First-principles data

Formula; Symmetry; System; Theory; Remark; Result; measured
GaN; P42/mnm; -; GFN1-xTB (tight binding); -; B0 90 GPa; GaN (hexagonal, P63mc): bulk modulus 188 GPa
rhombohedral Al₆MoO₁₂; #148; -; PBEsol; -; mean atomic volume 9.1 A^3/atom; -
trigonal C₂Nb₃P₂Sc; #156; -; PET-OMAD-S (machine-learned potential); -; mean atomic volume 13.6 A^3/atom; -
rhombohedral ordered Mg₀.₂₅Hg₀.₇₅S; #160; -; HSE06; -; "crystal density 6.218 g/cm³; mean NN distance 2.522 angstrom; a 4.151 angstrom; cell parameter along the c axis 40.50 angstrom; average of the 4 shortest interatomic distances from the Hg site 2.559 angstrom"; -
monoclinic Co₆FeGa₃; #11; -1.5% [100] uniaxial strain; MACE-MPA-0 (machine-learned potential); -; mean atomic volume 11.7 A^3/atom; -
monoclinic BaCs₂Pb₂Te₄; #12; -; HLE17; -; calculated VBM–CBM gap 1.34 eV; -
tetragonal PbU; #141; -; PBEsol+SOC; -; "density of states within about 0.2 eV of the Fermi energy 2.029 states/eV per atom; max. atomic spin moment ms 2.268 μ_B; magnitude of the largest atomic orbital magnetic moment 2.461 μ_B"; -
cubic CmPd₃; #221; -1.5% [110] uniaxial strain; r2SCAN; -; mean atomic volume 17.6 A^3/atom; -
Ru5Al2; R-3m; -; PBEsol; -; calculated VBM–CBM gap 0.00 eV; -
monoclinic Mo₂Se₃Te₅W₂; #8; -; r2SCAN+rVV10; -; "shortest Mo–neighbor distance in the first coordination shell 2.550 angstrom; first-shell Mo bond distance (max.) 2.723 angstrom"; -
tetragonal Ni₄Zr₃; #139; -; MACE-MPA-0 (machine-learned potential); without LO-TO splitting; maximum zone-center phonon frequency (no LO-TO splitting) 178 cm⁻¹; -
cubic AlSnV₆; #200; -; MS-PBEl; -; "spin polarization near the Fermi level -37.90 %; max. atomic spin moment ms 0.353 μ_B"; -
monoclinic Ca₂SrTe₄Y; #10; -; r2SCAN; -; mean atomic volume 32.5 A^3/atom; -
hexagonal boron nitride; -; +1.5% [11̄00] uniaxial strain; non-SCC DFTB+LJ (tight binding); -; calculated direct gap Eg,dir 3.386 eV; BN (hexagonal (layered), P63/mmc): smallest direct gap 6.42 eV (film, 300 K, photocurrent excitation spectroscopy)
cubic Mo₄PtRh; #216; -; TM; -; density of states within about 0.2 eV of the Fermi energy 0.826 states/eV per atom; -
orthorhombic MgPbSe₂; #59; -; DSH; doubtful; "strong-absorption edge at α = 10 × 10⁴ cm⁻¹ 2.220 eV; extinction coefficient at 589 nm 0.088"; -
In3AuO6; P-1; at 2 GPa; HSE06+BSE; -; Eb^exc of the direct-exciton ground state 0.932 eV; -
monoclinic La₂LiO₆Ru; #14; +1% [100] uniaxial strain; HSE06; -; calculated VBM–CBM gap 2.28 eV; -
Fe7Pt; Pmmm; -; vdW-DF-C09; -; "density of states within about 0.2 eV of the Fermi energy 0.869 states/eV per atom; spin polarization near the Fermi level -1.83 %; max. atomic spin moment ms 2.670 μ_B"; -
As4Se2S3; C2/c; -; r2SCAN+D3(BJ); -; electron band mass 0.54 m_e; -
LiCuAlGaSe4; Ama2; -; PET-OMAD-S (machine-learned potential); -; "isotropic aggregate VS 2.177 km/s; Debye temperature from elastic wave velocities 259.7 K"; -
trigonal Be₃Hg₅S₇Se; #156; -; SG4; -; mean atomic volume 21.2 A^3/atom; -
tetragonal Li₂MgS₄Sn; #121; -; MACE-MPA-0 (machine-learned potential); -; "GH 18.51 GPa; modulus of elasticity (Hill average) 47.56 GPa; c11 53.76 GPa; c12 34.96 GPa; c13 27.81 GPa; c33 45.86 GPa"; -
rhombohedral As₂CdNa₄; #166; -1.2% isotropic strain within the (0001) plane; HSE06; -; mean atomic volume 28.1 A^3/atom; -